First-principles data

At the HISS+SOC level, Mg2ZnSSe2 [Imm2, #44] shows an atomic volume of 23.8 A^3/atom.
According to PBEsol+D3(BJ), Mg2PbS3 [P-3m1, #164] ((0001) plane strained biaxially by +2%) has an atomic volume of 19.8 A^3/atom.
According to LDA, NaZr2BiTe2 [R-3m, #166] has an atomic volume of 26.5 A^3/atom.
At the SevenNet-0 (machine-learned potential) level, LiBiS2 [R-3m, #166] ((0001) plane strained biaxially by -1.5%) shows an atomic volume of 21.4 A^3/atom.
According to PBEsol, CaRu2Ga3 [P6/mmm, #191] has an atomic volume of 17.1 A^3/atom.
At the PET-OMat-S (machine-learned potential) level, MoP [P-6m2, #187] ((11-20) plane strained biaxially by -2%) shows an atomic volume of 14.2 A^3/atom. Experiment gives unstrained MoP (P-6m2) a volume of 14.35 Å³/atom (diffraction).
At the PBEsol level, MgHg2TeSSe [P2_1, #4] shows an atomic volume of 28.5 A^3/atom.
At the PBEsol level, BaCaOsO6 [P3, #143] shows an atomic volume of 12.9 A^3/atom.
At the PET-OMAD-S (machine-learned potential) level, marcasite FeS2 [Pnnm, #58] (at a pressure of 2 GPa) shows an atomic volume of 12.8 A^3/atom. As measured, FeS2 (Pnnm) at ambient pressure has a volume of 13.61 Å³/atom (diffraction).
At the r2SCAN level, Pb3SSe2 [C2/m, #12] shows an atomic volume of 28.5 A^3/atom.
According to LDA, lithium niobate-type MgTiO3 ((10-10) plane strained biaxially by +2%) has an atomic volume of 10.2 A^3/atom. In experiments on unstrained MgTiO3 (R-3), the volume is 10.25 Å³/atom (diffraction).
According to rVV10, Mo2MnS2Se4 [P3m1, #156] (remark: not the ground state) has an atomic volume of 20.3 A^3/atom.
At the rSCAN level, MoRu3Ge2 [P4/mmm, #123] shows an atomic volume of 13.9 A^3/atom.
According to PET-OMAD-S (machine-learned potential), PbSn3Te3Se [Amm2, #38] has an atomic volume of 30.4 A^3/atom.
According to optPBE-vdW, Ti2CuGe [P4/mmm, #123] ((001) plane strained biaxially by -1%) has an atomic volume of 15.0 A^3/atom.
At the HSE06 level, MnSc2S2Se2 [P1] shows an atomic volume of 27.8 A^3/atom.